{"compound": "monoclinic ordered Hf₀.₅Zr₀.₅O₂", "space_group": "Pc", "method": "LDA", "remark": "doubtful: it includes the strain energy of another functional's geometry", "formation enthalpy [eV atom⁻¹]": -4.09}
{"compound": "cubic La-Y-Pd-Zn compound LaYPdZn", "space_group": "F4̄3m", "method": "SOGGA", "formation enthalpy [eV atom⁻¹]": -0.48}
{"compound": "chalcopyrite InGaP2", "space_group": "I-42d", "method": "r2SCAN", "formation enthalpy [eV atom⁻¹]": -0.44}
{"compound": "rhombohedral CaIn₂TiO₆ (calcium indium titanium oxide)", "space_group": "R3", "method": "MACE-MPA-0 (machine-learned potential)", "formation enthalpy [eV atom⁻¹]": -2.42}
{"compound": "trigonal Al₃PBiSb", "space_group": "P3m1", "method": "PET-OMAD-S (machine-learned potential)", "formation enthalpy [eV atom⁻¹]": -0.11}
{"compound": "VMoSb4", "space_group": "Cm", "method": "PBEsol", "formation enthalpy [eV atom⁻¹]": -0.10}
{"compound": "orthorhombic CaYAgTe₃ (calcium yttrium silver telluride)", "space_group": "Cmcm", "method": "LDA", "remark": "doubtful: it includes the strain energy of another functional's geometry", "formation enthalpy [eV atom⁻¹]": -1.16}
{"compound": "monoclinic CaZnP (calcium zinc phosphide)", "space_group": "C2/m", "method": "MS-PBEl", "remark": "doubtful: it includes the strain energy of another functional's geometry", "formation enthalpy [eV atom⁻¹]": -0.75}
{"compound": "tetragonal Ag-Cu compound AgCu₈", "space_group": "I4/mmm", "method": "HSE06", "formation enthalpy [eV atom⁻¹]": 0.03}
{"compound": "trigonal Ru-Ni compound RuNi", "space_group": "P3̄m1", "method": "LDA", "formation enthalpy [eV atom⁻¹]": 0.11}
{"compound": "tetragonal Ba₂CuAuO₄ (barium copper gold oxide)", "space_group": "P4/mmm", "method": "MACE-MPA-0 (machine-learned potential)", "formation enthalpy [eV atom⁻¹]": -1.67}
{"compound": "monoclinic Mg₂Si₂PSb₃", "space_group": "C2", "method": "LDA", "formation enthalpy [eV atom⁻¹]": -0.10}
{"compound": "orthorhombic indium monotelluride", "space_group": "Pnnm", "method": "LDA", "formation enthalpy [eV atom⁻¹]": -0.29, "experiment": "InTe (I4/mcm): formation enthalpy -71.2 kJ/mol (298.15 K, direct synthesis in a calorimetric bomb)"}
{"compound": "orthorhombic Hf-Co compound HfCo₅", "space_group": "Cmmm", "method": "LDA", "remark": "doubtful: it includes the strain energy of another functional's geometry", "formation enthalpy [eV atom⁻¹]": -0.13}
{"compound": "tetragonal Sr-Rh-Sn compound SrRhSn", "space_group": "P4/nmm", "method": "LDA", "remark": "doubtful: it includes the strain energy of another functional's geometry", "formation enthalpy [eV atom⁻¹]": -0.64}
{"compound": "tetragonal ordered Cd₀.₈Hg₀.₂O", "space_group": "I4/m", "method": "PBEsol", "formation enthalpy [eV atom⁻¹]": -0.90}